ordered Sn$_{0.75}$Si$_{0.25}$O$_2$ in No. 65 | DFT-r2SCAN | theoretical smallest direct gap 1.933 eV
SnSi3O8 in P3 | SevenNet-0 (machine-learned potential) | formation energy -2.45 eV/atom
La$_2$ScTaO$_7$ in No. 65 | DFT-PBE (remark: doubtful) | hole mass (harmonic mean over directions) 1.487 m_e
InHF$_2$ in No. 123, biaxial ε$_∥$ = -1.5%, (001) plane | DFT-r2SCAN | theoretical band gap 1.77 eV
CaF2-type nickel disilicide, biaxial ε$_∥$ = -1.5%, (001) plane | SCAN | density of states within about 0.2 eV of the Fermi level 0.279 states/eV per atom | mean Fermi velocity 6.808 10⁵ m/s
BaSn$_3$O$_4$ in No. 8 | rev-vdW-DF2 | formation energy -1.66 eV/atom
ZrNb4VN6 in P3m1, on the lattice of RuNb4VN6 | DFT-PBEsol | density of states within about 0.4 eV of the Fermi level 0.524 states/eV per atom
WMoAl10 in P312, -0.5% uniaxial strain along [1-100] | DFT-PBE | volume 15.4 Å³/atom
GaBN$_2$ in No. 115 | DFT-r2SCAN | electron effective mass 0.46 m_e
Sr$_2$ScNbO$_6$ in No. 87, +3% uniaxial deformation along [100] | LAK (remark: doubtful: the result may have an error that comes from the set-up or the analysis) | electron effective mass 0.82 m_e
ordered CdS$_{0.25}$Se$_{0.5}$Te$_{0.25}$ in No. 156 | Stillinger-Weber (force field) | elastic constant C44 27.06 GPa | Poisson's ratio (Hill average) 0.265 | longitudinal speed of sound in a polycrystal 3.977 km/s | transverse speed of sound in a polycrystal 2.250 km/s | elastic Debye temperature 244.2 K
Cs$_4$HfPbCl$_{12}$ in No. 166 | PET-OMat-S (machine-learned potential) | volume 35.0 Å³/atom
LaIr3Si2 in P6/mmm | DFT-PBEsol | density of states within about 0.2 eV of the Fermi level 0.317 states/eV per atom
PbAl$_2$GeO$_6$ in No. 164 | LAK | density of states within about 0.2 eV of the Fermi level 0.092 states/eV per atom
ordered Cd$_{0.5}$Zn$_{0.5}$Te in No. 156, biaxial ε$_∥$ = -3%, (0001) plane | bond-order (force field) | lowest optical phonon at the zone centre (negative if imaginary) 60.65 cm⁻¹
SrCaAsI in No. 25 | r2SCAN+D3(BJ)-ATM | theoretical smallest direct gap 1.472 eV
ordered Sn$_{0.125}$Si$_{0.875}$ in No. 215, biaxial ε$_∥$ = -0.5%, (001) plane | AM05 (remark: without LO-TO splitting) | highest zone-center phonon 477 cm-1
ZrNbN2 in P4/mmm | DFT-PBEsol | density 7.922 g/cm³ | mean distance to the nearest neighbour 2.232 Å | lattice constant a 3.156 Å | lattice constant c 4.463 Å | mean distance from the Zr site to its 6 nearest neighbours 2.232 Å
ordered PbZr$_{0.5}$Ti$_{0.5}$O$_3$ in No. 99 | DFT-PBEsol | lowest optical phonon at the zone centre (negative if imaginary) -25.09 cm⁻¹
ordered Sc$_{0.5}$Al$_{0.25}$Ga$_{0.25}$N in No. 8 | DFT-PBEsol | theoretical band gap 0.93 eV
TaRuCo$_2$ in No. 123 | DFT-PBEsol | density of states within about 0.2 eV of the Fermi level 1.012 states/eV per atom | mean Fermi velocity 3.288 10⁵ m/s | shear modulus (Hill average) 141.8 GPa | Young's modulus (Hill average) 364.4 GPa | elastic constant C11 403.9 GPa | elastic constant C12 253.8 GPa
AuCu$_2$Sn in No. 40 | DFT-PBEsol | density of states within about 0.2 eV of the Fermi level 0.261 states/eV per atom
HfTaO4 in P4/mmm | DFT-PBEsol | formation energy -3.01 eV/atom
V$_2$NbCN$_2$ in No. 6 | PET-MAD-S 1.6 (machine-learned potential) | lowest optical phonon at the zone centre (negative if imaginary) 218.8 cm⁻¹
ordered Cd$_{0.5}$Zn$_{0.5}$Ga$_2$O$_4$ in No. 216, at the lattice parameters of CdZnIn$_4$O$_8$ | MACE-MPA-0 (machine-learned potential) | shear modulus (Hill average) 15.23 GPa | Young's modulus (Hill average) 42.24 GPa | elastic constant C11 67.41 GPa | elastic constant C12 59.22 GPa | elastic constant C44 33.62 GPa | Poisson's ratio (Hill average) 0.386
MoCo in No. 166, +1.5% biaxial strain in (0001), no Poisson relaxation | PET-OMat-S (machine-learned potential) | energy relative to the unstrained cell 9.011 meV/atom | mean in-plane stress, positive in tension 7.096 GPa
MnO (manganese(II) oxide) in No. 166, +2% uniaxial deformation along [11-20] | PET-OMat-S (machine-learned potential) (remark: doubtful) | energy relative to the unstrained cell 2.278 meV/atom | uniaxial stress, positive in tension 3.180 GPa
ordered RuGe$_{0.25}$Si$_{0.75}$ in No. 146, -1.5% uniaxial deformation along [0001] | HSE06@PBE (remark: doubtful: the step to a band edge, which was taken from another method's bands, may not hold here) | theoretical smallest direct gap 0.363 eV
rock-salt magnesium oxide | DFT-PBE | formation energy -2.69 eV/atom [experiment: formation enthalpy = -601.7 kJ/mol (298 K, Kubaschewski thermochemical tables)]
wurtzite AlP in P63mc | DFT (LDA) | volume 20.2 Å³/atom
Mg$_4$ZrSnO$_8$ in No. 10, biaxial ε$_∥$ = +1.5%, (001) plane | DFT-PBEsol | volume 11.5 Å³/atom
Cs$_2$SnPbCl$_6$ in No. 123, +2% biaxial strain in (001), no Poisson relaxation | DFT-PBEsol | mean distance to the nearest neighbour 3.029 Å | shortest distance from Cs to its first shell of neighbours 3.941 Å | longest distance from Cs to its first shell of neighbours 4.016 Å